We ran HSE06 on stannite Cu2ZnSiTe4 [I-42m] and found that its theoretical E_gap is 1.11 eV. In the lab, Cu2ZnSiTe4 (I-42m) shows a band gap of 1.47 eV (tetragonal).
When NaLiZnPbSe4 [Pc] is calculated with HSE06, the theoretical E_gap is 1.65 eV.
When YScAlN3 [P3m1] (+2% uniaxial deformation along [0001], cell otherwise fixed) is calculated with HSE06, the theoretical E_gap is 1.32 eV.
When La2W2O9 [P-1] is calculated with r²SCANh, the theoretical E_gap is 4.27 eV.
We ran r²SCAN50 on AuCrS2 [R-3m] (+1% biaxial strain in the (10-10) plane) and found that its theoretical E_gap is 4.53 eV.
We ran HSE06 on ScInN2 [R-3m] (at 9 GPa) and found that its theoretical E_gap is 3.09 eV.
When Pd2AuAgSn [P3m1] (lattice fixed to that of Pd2AuInSn) is calculated with r²SCAN-L, the theoretical E_gap is 0.00 eV.
We ran HSE06 on Zr3MnO [Pm-3m] (under uniaxial strain of -1% in the [110] direction) and found that its theoretical E_gap is 0.00 eV.
When KNa2CdH5 [Immm] (lattice fixed to that of KNa2MgH5) is calculated with PBE0-1/3, the theoretical E_gap is 3.15 eV.
We ran LDA on MgWF6 [Fm-3m] and found that its theoretical E_gap is 0.00 eV.
When ordered SbSeBr0.25Cl0.75 [P3m1] (under uniaxial strain of -1.2% in the [1-100] direction) is calculated with N12, the theoretical E_gap is 1.00 eV.
We ran TASK on ordered Mg0.5Cd0.5S0.5Se0.5 [R3m] (-2.25% equibiaxial strain in (0001), other strain components zero) and found that its theoretical E_gap is 3.05 eV.
We ran HSE06 on LaY3Pd4O10 [Pm] (-1.2% biaxial strain in the (001) plane) and found that its theoretical E_gap is 3.03 eV.
When Ga7AlN5As3 [P3m1] (-4.5% biaxial strain in the (0001) plane) is calculated with HSE06, the theoretical E_gap is 0.00 eV.
When VMo2NbC4 [Cmmm] is calculated with HSE12s, the theoretical E_gap is 0.00 eV.
We ran MVS on ordered In0.25Ga0.75N [Amm2] and found that its theoretical E_gap is 1.51 eV. In experiments on In0.25Ga0.75N (alloy, P63mc), the band gap is 2.55 eV (film, 105 nm, 295 K, optical transmission).
We ran PBEsol on Pb3SnSe4 [R-3m] (-3% equibiaxial strain in (0001), other strain components zero) and found that its theoretical E_gap is 0.00 eV.
We ran HSE06 on AgGaAl5 [P4/mmm] and found that its theoretical E_gap is 0.00 eV.
We ran HISS on SrCaAuAg [F-43m] and found that its theoretical E_gap is 0.00 eV.
We ran CAM-B3LYP on cubic perovskite LaAlO3 and found that its theoretical E_gap is 8.15 eV. Experiment gives LaAlO3 (perovskite, R-3c) a band gap of 5.6 eV.
When ordered Cs0.5Rb0.5CaAs [P4mm] is calculated with HSE06, the theoretical E_gap is 1.97 eV.
When Nb4Mo [P-1] is calculated with HSE06, the theoretical E_gap is 0.00 eV.
We ran PBEsol on MgNb2O5 [Cmcm] and found that its theoretical E_gap is 0.00 eV.
We ran LDA on KGaH2 [Cmcm] and found that its theoretical E_gap is 1.04 eV.
We ran LAK on MgSnN2 [I-42d] and found that its theoretical E_gap is 1.85 eV. When MgSnN2 (alloy, Fm-3m) is measured, the band gap is 2.3 eV.
We ran PBEsol on CuCd2AlS4 [I-4] (lattice fixed to that of CuHg2AlS4) and found that its theoretical E_gap is 0.90 eV.
We ran r²SCANh on SrF2 [P42/mnm] and found that its theoretical E_gap is 8.02 eV.
We ran HSE06 on Hf3W3Ge2Si [P-62m] (lattice fixed to that of Ti3W3Ge2Si) and found that its theoretical E_gap is 0.00 eV.
We ran PBEsol on ordered ScSe0.5S0.5 [P63/mmc] and found that its theoretical E_gap is 0.00 eV.
When Ru2Co2Ni [P2/m] is calculated with PBEsol+DMFT, the theoretical E_gap is 0.00 eV.
When In4P3N [Cm] is calculated with r2SCAN, the theoretical E_gap is 0.00 eV.
When Zr3PdPtNiAl3 [P-6] is calculated with r2SCAN, the theoretical E_gap is 0.00 eV.